Calculated properties

vanadium tungsten carbide VWC2 [Pmm2, #25] by DFT-PBE => ΔEf -0.1 eV per atom
tellurium diiodide [P4_2/mnm, #136] by TASK => theoretical band gap 1.2 eV
CaF2-type nickel disilicide, at 16 GPa by DFT-r2SCAN => average volume per atom 12 Å³ per atom [lab value: NiSi2 (Fm-3m) at ambient pressure: volume = 13.17 Å³/atom (diffraction)]
Hg2AsBr [P3m1, #156] by DFT-PBEsol => ΔEf -0.1 eV per atom
MgCdW2O8 [P2], on the lattice of MgZnW2O8 by TPSS => electron effective mass m* 2.16 m₀
neodymium nickel carbide NdNi3C [Pm-3m, #221], at 4.5 GPa by DFT-PBEsol => average volume per atom 12 Å³ per atom
barium tin oxide BaSnO2 [P4mm, #99] by GW (G0W0 from PBE) => theoretical band gap 1.5 eV
Mg2YCP [P4mm, #99] by DFT-r2SCAN => average volume per atom 18 Å³ per atom
hafnium tantalum aluminum carbide Hf3Ta3Al6C10 [P3m1, #156], at 10 GPa by vdW-DF2 => density of states within about 0.4 eV of the Fermi energy 0.189 states/eV per atom
Ti4Co7Ge6 [Im-3m], at 6 GPa by DFT-PBEsol => average volume per atom 12 Å³ per atom
Cs2Ge2Br3I3 [Pmmm], on the lattice of Cs2Sn2Br3I3 by DFT-HSE06 => theoretical band gap 1.5 eV
Ce-Rh-Zn-In compound CeRhZn2In3 [P-4m2, #115] by DFT-PBEsol => density 8.150 g/cm3, average nearest-neighbor distance ⟨dNN⟩ 2.786 Å, cell length a 4.523 Å, unit cell dimension c 7.152 Å, ⟨d⟩ from the Zn site to its 11 NNs 3.038 Å
potassium lanthanum niobium oxide KLaNb2O6 [P4/mmm, #123] by DFT (LDA) => density of states within about 0.2 eV of the Fermi energy 0.271 states/eV per atom
Ga3Al3P5Sb [P3m1, #156] by PET-OMat-S (machine-learned potential) => lowest ω_opt(Γ) (< 0 if imaginary) 41.60 1/cm
indium(III) telluride [Cc, #9] by mBJ => theoretical band gap 1.0 eV [lab value: In2Te3 (F-43m): band gap = 1.0 eV (298 K)]
nevskite (BiSe) [P-3m1] by GFN1-xTB (tight binding) => average volume per atom 27 Å³ per atom [lab value: BiSe (Fm-3m): volume = 26.87 Å³/atom (diffraction)]
Ge3SiO8 [C2, #5] by DFT-PBE => theoretical minimum direct band gap 3.614 eV
W-Mo compound WMo [Pmm2, #25], -1.2% uniaxial strain along [010] by PET-OMAD-S (machine-learned potential) => average volume per atom 15 Å³ per atom
Mg2Cd3SeTe4 [Cm, #8] by DFT-r2SCAN => theoretical minimum direct band gap 1.609 eV
TaSiC2 [P3m1, #156], P3m1 order with 38% unlike pairs by PET-OMat-S (machine-learned potential) => average volume per atom 12 Å³ per atom
manganese copper aluminum carbide Mn6CuAlC2 [P4/mmm, #123] by DFT-r2SCAN (remark: doubtful) => average volume per atom 12 Å³ per atom
zirconium diselenide, 2D sheet by DFT (LDA) => EA 5.4 eV
AgBGe [P6_3/mmc, #194] by DFT-PBEsol => density 7.188 g/cm3, average nearest-neighbor distance ⟨dNN⟩ 2.319 Å, cell length a 3.519 Å, unit cell dimension c 8.240 Å, ⟨d⟩ from the Ge site to its 3 NNs 2.032 Å
In2Ga3AlSb6 [P3m1] by DFT-r2SCAN => average volume per atom 31 Å³ per atom
rock-salt lithium chloride [Fm-3m, #225], +1.5% biaxial strain in the (110) plane by DFT-PBE => electron effective mass m* 0.47 m₀
scandium indium nitride ScInN2 [R-3m, #166], +1.5% uniaxial strain along [0001], other dimensions held by PBEsol0 => theoretical band gap 3.5 eV
lithium orthotantalate [Pmn2_1, #31], +0.5% uniaxial strain along [001] by DFT-r2SCAN => average volume per atom 11 Å³ per atom [lab value: unstrained Li3TaO4 (C2/c): volume = 9.39 Å³/atom (diffraction)]
HCoSe2 [Cmcm], at 5 GPa by DFT (LDA) => density of states within about 0.2 eV of the Fermi energy 0.487 states/eV per atom
MgMn5S3Se3 [P3m1, #156] by DFT-PBE (remark: doubtful: the gap is so narrow that the bands may be crossed or inverted) => theoretical band gap 0.1 eV
lithium lanthanum copper oxide LiLa4CuO8 [Cmmm, #65] by DFT (LDA) => cell length a 5.177 Å, length of lattice vector b 12.99 Å, unit cell dimension c 5.170 Å, density 7.200 g/cm3, average nearest-neighbor distance ⟨dNN⟩ 2.107 Å [lab value: a = 5.251, b = 13.154, c = 5.252 Å (diffraction, on the paper's own axes)]
Mg-Cu-Zn compound MgCu6Zn [P4/mmm, #123], +1.6% biaxial strain in the (110) plane, other dimensions held by CHGNet 0.3.0 (machine-learned potential) => strain energy 4.597 meV atom⁻¹, avg. in-plane stress (+ = tension) 3.253 GPa
barium strontium zirconium oxide Ba3SrZr2O8 [Amm2, #38], +3% uniaxial strain along [001], other dimensions held by mBJ => theoretical band gap 4.1 eV